DFT results

hexagonal BaBr2 in P-62m, -3% uniaxial strain along [1-100] by QSGW → calculated smallest direct gap 6.674 eV
orthorhombic aluminum(III) oxide (Al2O3) in Cmc21, biaxial ε_∥ = +3%, (001) plane by DFT (PBEsol) → calculated smallest direct gap 3.933 eV; vs observed: unstrained Al2O3 (R-3c): band gap 9.0 eV
Cd3ZnTe3S in Pmm2, +2% uniaxial strain along [001], other dimensions held by DFT (PBEsol) → calculated smallest direct gap 0.318 eV
orthorhombic GaB2As3 in Imm2 by rVV10 → calculated smallest direct gap 0.821 eV
cubic Cs2PdH6 (cesium palladium hydride) in Fm-3m by DFT-LDA → calculated smallest direct gap 3.081 eV
K3Zn2F7 in I4/mmm, +0.8% biaxial strain in the (100) plane by LDA+U → calculated smallest direct gap 5.439 eV
vacancy-ordered double perovskite caesium hafnium chloride by B3PW91 → calculated smallest direct gap 5.903 eV; vs observed: optical gap 5.6 eV (powder, photoluminescence excitation maximum of the intrinsic 375 nm emission)
cadmium tin diphosphide chalcopyrite, shear strain of +3% between the [110] and [001] directions by HISS → calculated smallest direct gap 1.588 eV, energy difference ΔE with respect to the unstrained lattice 3.437 meV per atom, tangential stress 1.466 GPa; vs observed: unstrained CdSnP2 (I-42d): band gap 1.17 eV
trigonal SrMg2SbBi in P3m1 by DD-RSH-CAM → calculated smallest direct gap 1.587 eV
cubic Ba2TiPtO6 (barium titanium platinum oxide) in Fm-3m by HSE06 hybrid DFT → calculated smallest direct gap 2.486 eV
orthorhombic Al4AsSb3 in Pmm2 by rMS-RPBEl → calculated smallest direct gap 1.106 eV
AgTl3P2Se2 in P-4m2 by SOGGA11-X (remark: doubtful: the run may have ended in a false, metastable or unconverged electronic or spin state) → calculated smallest direct gap 0.940 eV
trigonal La4Lu2O9 (lanthanum lutetium oxide) in P-3m1 by DD-RSH-CAM → calculated smallest direct gap 6.638 eV
monoclinic Mg3Ge2ZnO6 in Pm by HSE06 hybrid DFT → calculated smallest direct gap 3.442 eV, harmonic average of the effective mass of holes over crystal directions 2.296 m_0
orthorhombic Na2CdCl4 (sodium cadmium chloride) in Cmmm, constrained to the Na2MgCl4 lattice by HISS+SOC → calculated smallest direct gap 6.091 eV
monoclinic InScGaB2N5 in Cm by BLYP → calculated smallest direct gap 1.671 eV